Calculated properties

According to r2SCAN, GdRuGa₃ in #221 has a volume of 18 Å³/atom.
At the r2SCAN level, ordered NiTe₀.₅Se₁.₅ in #4 shows a volume of 19 Å³/atom.
At the PBE level, Cs₄PtCrSe₄ in #4 shows a volume of 35 Å³/atom.
At the r2SCAN level, CaAu₆Bi₂ in #156 shows a volume of 21 Å³/atom.
According to r2SCAN+U, KNaNi2O4 in Cm has a volume of 11 Å³/atom.
At the r2SCAN level, BaPtIn₄ in #63 shows a volume of 26 Å³/atom.
According to r2SCAN, KAgF₄ in #12 has a volume of 17 Å³/atom. Experimentally, KAgF4 (I4/mcm) has a volume of 16.17 Å³/atom (diffraction).
At the r2SCAN level, Y6PoO12 in R-3 shows a volume of 14 Å³/atom.
At the r2SCAN level, TiNbS4 in P2/m shows a volume of 20 Å³/atom.
According to r2SCAN, FeNi3Al2Si2 in P1 has a volume of 11 Å³/atom.
According to r2SCAN, Ba₃Bi₂TeO₉ in #165 has a volume of 16 Å³/atom. When it is measured, the volume is 16.41 Å³/atom (diffraction).
At the r2SCAN+rVV10 level, LiOH·H2O in Pm shows a volume of 7 Å³/atom. In experiments on LiH3O2 (C2/m), the volume is 7.59 Å³/atom (diffraction).
According to r2SCAN, CeY3S6 in P21/m has a volume of 24 Å³/atom.
At the HSEsol level, AgBiSnSe3 in R3m shows a volume of 27 Å³/atom.
At the r2SCAN level, NbV₂In in #225 shows a volume of 17 Å³/atom.
At the r2SCAN+rVV10 level, NaTlPbO₂ in #11 shows a volume of 18 Å³/atom.
At the r2SCAN level, Eu₂PtSbCl in #160 shows a volume of 27 Å³/atom.
According to HSE06, Ra₂LaReO₆ in #225 has a volume of 16 Å³/atom.
According to r2SCAN, BaZnSbAs in #129 has a volume of 28 Å³/atom.
At the r2SCAN level, LiAgCrO4 in Imma shows a volume of 12 Å³/atom.
At the r2SCAN level, Zr₅Ge₃B in #193 shows a volume of 18 Å³/atom.
According to PBE, zinc-blende HgTe has a volume of 37 Å³/atom. As measured, it has a volume of 33.70 Å³/atom (diffraction).
According to r2SCAN, CsPtBi in #11 (NM calculation) has a volume of 37 Å³/atom.
According to r2SCAN+U, Cu₂NiO₄ in #2 has a volume of 10 Å³/atom.